cubic rubidium lead bromide in Pm-3m, #221, pressurized to 6 GPa | WC | average electron effective mass: 0.12 m0
Zr2NTe in Pmm2, #25 | DFT (r2SCAN) | DOS within ~0.2 eV of E_F: 0.534 states/eV per atom
LaTaO4 in Cmc21, +4.5% shear strain between [100] and [010] | DFT-PBEsol | average electron effective mass: 1.48 m0
LaSbRu2O6 in R32, #155 | SCAN (remark: doubtful: the run may have ended in a false, metastable or unconverged electronic or spin state) | DOS within ~0.2 eV of E_F: 0.918 states/eV per atom | maximum atom-resolved spin moment: 0.000 μ_B
KPb2PCl2 in P-6m2, #187, pressurized to 2 GPa | PET-MAD-S 1.6 (machine-learned potential) | cell volume per atom: 27 Å³/atom
K2SeBr6 in Fm-3m, -0.5% uniaxial strain along [110] | PBE0 | calculated minimum direct band gap: 3.427 eV
TiNb3Li4 in Im-3m, #229 | DFT-PBEsol | length of lattice vector a: 6.190 angstrom | D_calc: 4.962 g/cm³ | average nearest-neighbor distance ⟨d_NN⟩: 2.680 angstrom | shortest Li–neighbor distance in the first coordination shell: 2.680 angstrom | largest Li–ligand distance in the first coordination shell: 2.680 angstrom
ordered Ge0.7Si0.3 in R3m, #160, under uniaxial strain of +1.5% in the [0001] direction | Tersoff (force field) | cell volume per atom: 22 Å³/atom
ordered Mg0.25Cd0.25Zn0.5O in Pm, #6 | DFT-PBE | cell volume per atom: 13 Å³/atom
Ca2AlTaO6 in P4/mmm, #123 | DFT-PBEsol | D_calc: 5.525 g/cm³ | average nearest-neighbor distance ⟨d_NN⟩: 2.034 angstrom | length of lattice vector a: 3.873 angstrom | c-axis lattice parameter: 7.696 angstrom | average nearest-neighbor distance at the 12-coordinate Ca site: 2.746 angstrom
CdS, sheet | DFT-PBEsol | average electron effective mass: 0.50 m0
ordered Si0.5Ge0.5 in P3m1, #156, pressurized to 1 GPa | GFN1-xTB (tight binding) (remark: without LO-TO splitting) | highest optical phonon frequency at Γ: 444 cm-1; vs measured: Si0.5Ge0.5 (diamond-type random alloy, Fd-3m): highest zone-centre phonon = 490 cm⁻¹ (film, 300 K, Raman scattering)
Al3B5N6P2 in P3m1, #156 | rVV10 | cell volume per atom: 14 Å³/atom
nickel ditelluride in P-3m1, #164, fixed PtTe2 cell | r²SCAN+rVV10 | DOS within ~0.2 eV of E_F: 0.516 states/eV per atom | Fermi velocity averaged over the Fermi surface: 5.108 10⁵ m/s
ordered Cd0.5Hg0.5S0.5Te0.5 in P4/mmm, #123 | PET-MAD-S 1.6 (machine-learned potential) (remark: without LO-TO splitting) | highest optical phonon frequency at Γ: 164 cm-1
zirconium dioxide in Pca21, #29, (001) plane strained biaxially by -1% | DFT-PBEsol | length of lattice vector a: 5.206 angstrom | length of lattice vector b: 5.004 angstrom | c-axis lattice parameter: 5.108 angstrom | D_calc: 6.151 g/cm³ | average nearest-neighbor distance ⟨d_NN⟩: 2.060 angstrom | shortest Zr–neighbor distance in the first coordination shell: 2.028 angstrom; vs measured: ZrO2 (Pca21): a = 5.26, b = 5.068, c = 5.077 Å (diffraction, on the paper's own axes); unstrained ZrO2 (phase not stated): density = 6.1 g/cm³ (structural zirconia ceramic)
ZnTe in F-43m, -4.5% uniaxial strain along [110] | DFT-PBE | D_calc: 5.556 g/cm³ | average nearest-neighbor distance ⟨d_NN⟩: 2.646 angstrom | shortest Te–neighbor distance in the first coordination shell: 2.646 angstrom | largest Te–ligand distance in the first coordination shell: 2.670 angstrom | average strain perpendicular to the loading direction: 1.192 %; vs measured: unstrained ZnTe (cubic, F-43m): density = 5.636 g/cm³ (single crystal, 298 K)
tin dioxide in I4/m, #87, under uniaxial strain of +1.6% in the [001] direction, other dimensions fixed | DFT-PBE | average nearest-neighbor distance ⟨d_NN⟩: 2.090 angstrom | shortest Sn–neighbor distance in the first coordination shell: 2.077 angstrom | largest Sn–ligand distance in the first coordination shell: 2.137 angstrom
Ta2ZnSn in Pmmm, -0.8% biaxial strain in the (001) plane | DFT-PBE | largest Ta–ligand distance in the first coordination shell: 3.010 angstrom | strain along the (001) plane normal: 0.480 %
Sc4CuAgAl2 in P4/mmm, #123 | MACE-MPA-0 (machine-learned potential) (remark: without LO-TO splitting) | highest optical phonon frequency at Γ: 264 cm-1
ordered Cd0.5Hg0.25Zn0.25S in P3m1, #156, (0001) plane strained biaxially by +0.8% | PBE+D3(BJ) | hole effective mass m_h* harmonically averaged over directions: 0.261 m0 | strain-induced change in total energy: 0.812 meV/atom | mean in-plane stress σ_∥ (positive = tensile): 0.695 GPa
rock-salt zirconium nitride, under uniaxial strain of +0.75% in the [001] direction | DFT-PBEsol | min. optical phonon freq. at Γ (imag. as negative): 479.6 cm-1
cubic LAO | DFT (LDA) (remark: without LO-TO splitting) | highest optical phonon frequency at Γ: 702 cm-1
CdZnO2 in P-4m2, -0.5% biaxial strain in the (100) plane | DFT-PBEsol (remark: doubtful: the gap is so narrow that the bands may be crossed or inverted) | calculated minimum direct band gap: 0.034 eV